formula  symmetry  case  experiment  method  remark  result
NaMgAs  P4/nmm  (001) surface, 14.2 Å film  -  rev-vdW-DF2  doubtful: it includes the strain energy of another functional's geometry  surface energy 0.36 J/m²
tetragonal ordered Hf0.5Ti0.5O2  P-42_1m  -  HfTiO4 (orthorhombic alpha-PbO2 type, disordered, Pbcn): formation enthalpy = -2034 kJ/mol (powder, 298 K, oxide-melt solution calorimetry with tabulated oxide enthalpies)  AM05  doubtful: it includes the strain energy of another functional's geometry  formation energy -3.32 eV per atom
rutile-type WO2  -  (100) facet, 12.5 Å thick film  WO2 (P21/c): work function = 4.95 eV  PBEsol  -  work function 6.02 eV
Co3NiSi8  Pm-3m  neutral Co vacancy, 24-atom cell, from the pure elements  -  rSCAN  doubtful: it includes the strain energy of another functional's geometry  formation energy 2.95 eV
monoclinic ordered NiGe0.25Si0.75  Pm  As substitutional on Si (site 1 of 3), 1 out of 12  -  PBE  -  lattice constant a 5.229 Å; lattice constant b 3.421 Å; lattice constant c 5.691 Å; mean distance from the doped site to its 8 nearest neighbours 2.522 Å; change in volume per atom 1.050 %
monoclinic Ge3SiC  Cm  -  -  PET-OMat-S (machine-learned potential)  -  shear modulus (Hill average) 60.93 GPa; Young's modulus (Hill average) 149.3 GPa; highest zone-centre vibration of the computed cell 741.9 cm⁻¹; energy of mixing from Ge3Si2 and Ge3C2 in the Cm structure 7.063 meV/atom
triclinic Al5InGa2P6As2  P1  neutral P-site vacancy (site 3 of 6), vs. pure elements, 32 atoms/cell  -  r²SCAN+rVV10  doubtful: it includes the strain energy of another functional's geometry  formation energy 4.43 eV
cubic KNaSe  F-43m  As substitutional on Se, 1 out of 8  -  PBE  doubtful: it includes the strain energy of another functional's geometry  substitution energy 2.92 eV
orthorhombic Pt3PdSi2  C222  -  -  PBE  -  formation energy -0.70 eV per atom
bcc Fe  -  -  ordered moment = 2.2 μB (for Fe, neutron scattering)  r²SCAN  -  density of states within about 0.4 eV of the Fermi level 0.777 states/eV per atom; spin polarisation near the Fermi level -64.88 %; largest spin moment on one atom 2.713 μB
h-ScN  P63/mmc  O substituting for N, 1 in 16  undoped ScN (Fm-3m): band gap = 0.9 eV  r²SCAN+D3(BJ)  -  calculated widest gap near the Fermi level 0.985 eV; calculated gap between filled and empty levels 0.000 eV
monoclinic WMoS2Se2  Cm  neutral S antisite on the W site, 36-atom host supercell  -  r²SCAN+rVV10  doubtful: the moment doesn't fit the electron count, so bands are partly filled on this k-mesh  net spin moment of the cell 0.667 μB; largest spin moment on one atom 0.095 μB
triclinic ZrTi2Si3O12  P1  -  -  MACE-MPA-0 (machine-learned potential)  -  transverse speed of sound in a polycrystal 2.099 km/s; elastic Debye temperature 270.4 K
orthorhombic ordered NiGe0.5Si0.5  Pmc2_1  -  -  optB88-vdW  doubtful: it includes the strain energy of another functional's geometry  formation energy -0.32 eV per atom
trigonal NbW2MoSe8  P3m1  I substitutional on Se (site 4 of 8), 1 out of 24  -  LDA  -  density of states within about 0.4 eV of the Fermi level 0.283 states/eV per atom
rhombohedral In3Ga2P2As3  R3m  (11-20) facet, 8.3 Å thick film  -  PBEsol  -  electron affinity 3.97 eV